Ba2RhTaO6 (P63/mmc) / r2SCAN (remark: without LO-TO splitting) / top zone-centre optical mode: 847 cm-1
neodymium aluminium borate (C2/c) / r2SCAN (remark: without LO-TO splitting) / top zone-centre optical mode: 1410 cm-1 [experiment: NdAl3(BO3)4 (R32): highest zone-centre phonon 1367 cm⁻¹ (powder, IR absorption in KBr)]